First-principles data

CsCl-type ScRu(110) slab, slab thickness = 6.7 Å by PBEsol => average nearest-neighbor distance ⟨d_NN⟩ 2.700 Å, slab thickness between the outermost nuclei 4.452 Å, shortest nearest-neighbor distance 2.668 Å
InAl2N3 [P3m1, trigonal], neutral Al vacancy (V_Al) (site 4 of 4), simulation box of 36 atoms by PBE (remark: doubtful: the moment doesn't fit the electron count, so bands are partly filled on this k-mesh) => total spin moment per cell 2.75 μB, highest spin magnetic moment among all atomic sites 0.399 μB
Ga5AlAs4Sb2 [P1, triclinic], Cd at the Ga position (Cd_Ga) (site 3 of 5), substitution level 1/10 by WC (remark: doubtful: it includes the strain energy of another functional's geometry) => substitution energy E_sub 0.91 eV
W2Mo [C2/m], (110) surface, 9.0 Å film by PBE => γ_surf 3.58 J/m²
As3N5 [Imm2, orthorhombic] by PBEsol => theoretical density 5.385 g/cm³, average nearest-neighbor distance ⟨d_NN⟩ 1.825 Å, lattice constant a 2.854 Å, length of lattice vector b 13.70 Å, unit-cell parameter c 4.649 Å, mean separation ⟨d⟩ between arsenic and its 4 closest neighbors 1.853 Å
Sr2ZrTiO6 [Fm-3m, cubic] by SevenNet-l3i5 (machine-learned potential) => bulk modulus 160 GPa
InScO3 [C2/m, monoclinic] by SevenNet-0 (machine-learned potential) => E_form -2.53 eV/atom
SnSi4C5 [P3m1, trigonal], neutral Si vacancy (V_Si) (site 1 of 4), 30 atoms per supercell, pure elements as reference by SevenNet-0 (machine-learned potential) => E_f 8.17 eV
InGaPAs [R3m] by PBE => calculated HOMO-LUMO gap 0.154 eV
Sb2AsS2 [C2/m], (110) surface, 7.3 Å film by revPBE+D3(BJ) => calculated VBM–CBM gap 1.06 eV
HfTeSe, sheet by r²SCAN+rVV10 (remark: doubtful: it includes the strain energy of another functional's geometry) => ΔE_mix vs. isostructural 2D HfSe2 and 2D HfTe2 9.919 meV/atom
VMoC [Cm], Nb substituting for V, under +1% of biaxial strain in the (11-20) plane, 25% Nb by r2SCAN => electronic density of states near the Fermi level (within about 0.4 eV) 0.475 states/eV per atom
IrNiSi2, (010) thin film, ≈12-Å-thick layer, indices in the ordered crystal's lattice basis by PBE => calculated VBM–CBM gap 0.00 eV
B1 NaH(001) slab, slab thickness = 7.2 Å by r2SCAN => CBM depth below vacuum 0.63 eV
CsKMnH6(110) slab [F-43m, cubic], slab thickness = 9.0 Å by PBE => highest spin magnetic moment among all atomic sites 2.865 μB
hcp Co [P63/mmc] by PBE => direction-averaged ρλ 6.208 10⁻¹⁶ Ω m², resistivity–mean free path product in the basal plane 7.222 10⁻¹⁶ Ω m², bulk resistivity × MFP, c direction 4.848 10⁻¹⁶ Ω m² [experiment: Co (P63/mmc): product of resistivity and mean free path = 12.2 10⁻¹⁶ Ω m² (film, by Fuchs' model, Fuchs-Sondheimer fit of resistivity against thickness)]
Ge4SeS3 [R3m] by rVV10 => theoretical density 4.258 g/cm³, average nearest-neighbor distance ⟨d_NN⟩ 2.576 Å, lattice constant a 7.769 Å, unit-cell parameter c 10.42 Å, mean separation ⟨d⟩ between sulfur and its 3 closest neighbors 2.565 Å, mean separation ⟨d⟩ between selenium and its 3 closest neighbors 2.705 Å
Ti3Nb2Ru5 [P2/m, monoclinic] by BLYP => E_form -0.57 eV/atom
MnNbP2 [P-3m1], (10-10) surface, 8.5 Å film by PBEsol => vacuum work function 4.96 eV
GeSe2 [Ibam, orthorhombic] by LDA (remark: doubtful: it includes the strain energy of another functional's geometry) => E_form -0.14 eV/atom [experiment: GeSe2 (P21/c): formation enthalpy = -102 kJ/mol (by combustion calorimetry in fluorine)]
Ga5P2As3(100) slab [Imm2, orthorhombic], slab thickness = 7.9 Å by PBEsol => valence band maximum below the vacuum level 5.11 eV
IrCo2 [P-3m1] by PBEsol (remark: not the ground state) => electronic density of states near the Fermi level (within about 0.4 eV) 1.324 states/eV per atom, degree of spin polarisation around E_F -24.49 %, highest spin magnetic moment among all atomic sites 1.624 μB
Sc2InN3 [I4/mmm, tetragonal], neutral Sc vacancy (V_Sc), simulation box of 30 atoms by PBE (remark: doubtful: the moment doesn't fit the electron count, so bands are partly filled on this k-mesh) => total spin moment per cell 1.874 μB, highest spin magnetic moment among all atomic sites 0.138 μB
beta-quartz GeO2 [P6222] by PBE (remark: doubtful: it includes the strain energy of another functional's geometry) => E_form -1.50 eV/atom [experiment: GeO2 (β, trigonal, P3121): formation enthalpy = -555 kJ/mol, or -1.92 eV/atom]
Cs2AgInBr5Cl [I4mm] by PBEsol (remark: doubtful: the gap is so narrow that the bands may be crossed or inverted) => calculated VBM–CBM gap 0.08 eV
tetragonal Sr2NiWO6 by PBE (remark: doubtful) => highest spin magnetic moment among all atomic sites 1.575 μB [experiment: ordered moment = 1.9 μB (for Ni, give or take 0.2, at 1.5 K, by neutron diffraction, on a powder)]
hexagonal close-packed Na(0001) slab, slab thickness = 6.2 Å by EAM (force field) => γ_surf 0.13 J/m² [experiment: Na (Im-3m): mean surface energy = 0.28 J/m²]
Mg2Zn2SnSiO8 [Imm2, orthorhombic] by PBE0@PBE => calculated VBM–CBM gap 4.31 eV
WTiC2(11-20) slab [P-6m2, hexagonal], slab thickness = 5.4 Å by PBEsol (remark: doubtful: the k-mesh, or the interpolation on it, may be too coarse) => electronic density of states near the Fermi level (within about 0.2 eV) 0.474 states/eV per atom
Mo2GeSi3 [Amm2, orthorhombic] by SevenNet-0 (machine-learned potential) => isotropic shear modulus μ (Hill approximation) 52.79 GPa, polycrystalline Young's modulus (Hill) 145.2 GPa, Poisson's ratio ν_H in the Hill approximation 0.375
Mg4ZnO5(100) slab [C2/m, monoclinic], slab thickness = 8.6 Å by r2SCAN => γ_surf 3.35 J/m²
In2GaN2As [C2, monoclinic], Se at the N position (Se_N) (next to 2 Ga and 2 In), substitution level 1/10 by PBE (remark: doubtful: it includes the strain energy of another functional's geometry) => substitution energy E_sub -1.26 eV